Q: What does GGA-PBE give for the (110) surface of FeCoPtNi [P4mm] (3.7 Å film)?
A: The theoretical VBM–CBM gap is 0.0 eV.

Q: What does DFT-LDA give for MoSeTe [Cm, No. 8]?
A: The theoretical VBM–CBM gap is 0.6 eV.

Q: What does TPSS give for TaNbV$_{2}$O$_{10}$ [P1, No. 1]?
A: The theoretical VBM–CBM gap is 1.8 eV.

Task: estimate the GGA-PBE result for a (010) film of NbWMo (about 9 Å thick (on the ordered crystal's own axes)).
Answer: theoretical VBM–CBM gap 0.0 eV

Task: estimate the GGA-PBEsol result for the TiSiC$_{2}$ (11$\bar{2}$0) surface [R3m, No. 160] (d$_{slab}$ = 4.8 Å) (remark: doubtful: the gap is so narrow that the bands may be crossed or inverted).
Answer: theoretical VBM–CBM gap 0.1 eV

Task: estimate the HSE06+D3(BJ)-ATM result for Cs$_{2}$TiBrI$_{2}$Cl$_{3}$ [Cm, No. 8].
Answer: theoretical VBM–CBM gap 1.6 eV

Experiment gives WSSe (R3m) an optical gap of 1.77 eV (film, 1 layer, 295 K, micro-photoluminescence peak).
Task: estimate the DFT-LDA result for an atomically thin sheet of WSSe [R3m, No. 160] (3 monolayers).
Answer: theoretical VBM–CBM gap 0.5 eV

Q: What does GGA-PBE give for the LiAg (10$\bar{1}$0) surface [P6$_{3}$/mmc, No. 194] (d$_{slab}$ = 12.7 Å)?
A: The theoretical VBM–CBM gap is 0.0 eV.